DFT results

| crystal | space group | case | functional | remark | result | measured |
|---|---|---|---|---|---|---|
| ZrNCl | - | two-dimensional (2D) nanosheet, -1.5% in-plane uniaxial strain perpendicular to the shortest lattice vector | DFT-PBEsol | - | min. optical phonon freq. at Γ (imag. as negative) 120.2 cm^-1 | - |
| GeSiCSn | No. 25 | - | DFT (LDA) | doubtful: it includes the strain energy of another functional's geometry | formation energy per atom 0.45 eV per atom | - |
| YScN2 | No. 164 | - | PET-OMat-S (machine-learned potential) | without LO-TO splitting | highest phonon wavenumber at q = 0 (without LO–TO splitting) 590 cm^-1 | - |
| B2AsSb | No. 115 | (001) plane strained biaxially by +1% | WC | - | min. optical phonon freq. at Γ (imag. as negative) 153.6 cm^-1 | - |
| SnCdTe2 | - | sheet | DFT-PBEsol | - | density of electronic states g(E) within roughly 0.2 eV on either side of the Fermi level 0.379 states/eV per atom | - |
| In3GaSe4 | No. 156 | uniaxially strained by +1% along [0001] | r²SCAN+D3(BJ) | - | hole effective mass m_h* harmonically averaged over directions 0.233 m_e | - |
| PdCoO2 delafossite | - | uniaxially strained by -1.5% along [11-20] | DFT-PBEsol | - | average volume per atom 10.0 Å³/atom | - |
| ScBN2 | No. 25 | - | TPSS | - | electron effective mass 0.53 m_e | - |
| ZrSi5C3Ge3 | No. 156 | - | DFT-PBE | - | average volume per atom 16.8 Å³/atom | - |
| GeBi2S2Te2 | No. 8 | - | DFT-PBEsol | doubtful: the gap is so narrow that the bands may be inverted | hole effective mass m_h* harmonically averaged over directions 0.157 m_e | - |
| GaF3 | R-3c | - | AM05 | - | electron effective mass 0.50 m_e | - |
| InGaSb2 | No. 156 | (0001) plane strained biaxially by -3% | DFT (LDA) | without LO-TO splitting | highest phonon wavenumber at q = 0 (without LO–TO splitting) 223 cm^-1 | - |
| tetragonal CsPbI3 | - | - | DFT-PBEsol | - | average volume per atom 47.1 Å³/atom | CsPbI3 (Pnma): volume = 47.46 Å³/atom (295 K, diffraction) |
| BaAg2S2 | No. 164 | - | DFT-PBEsol | - | lattice parameter along the a axis 4.313 Å; c 7.142 Å; density 6.021 g cm⁻³; mean nearest-neighbor separation 2.714 Å | a = 4.386, c = 7.194 Å (X-ray diffraction) |
| MgZrSb2 | R-3m | on the lattice of MgZrBi2 | rSCAN | - | density of electronic states g(E) within roughly 0.2 eV on either side of the Fermi level 0.293 states/eV per atom; avg. Fermi velocity v_F 5.489 10⁵ m/s | - |
| cubic NiO | - | - | DFT-PBE | doubtful | density of electronic states g(E) within roughly 0.2 eV on either side of the Fermi level 0.945 states/eV per atom; avg. Fermi velocity v_F 4.106 10⁵ m/s; Hill shear modulus 49.84 GPa; Young's modulus (Voigt–Reuss–Hill average) 138.5 GPa; elastic stiffness constant C11 295.1 GPa; elastic stiffness constant C12 165.7 GPa | shear modulus = 90.8 GPa (at 298 K, from the elastic constants), Young's modulus = 231.9 GPa (single crystal, 298 K), C11 = 271 GPa (298 K, ultrasonic), C12 = 125 GPa |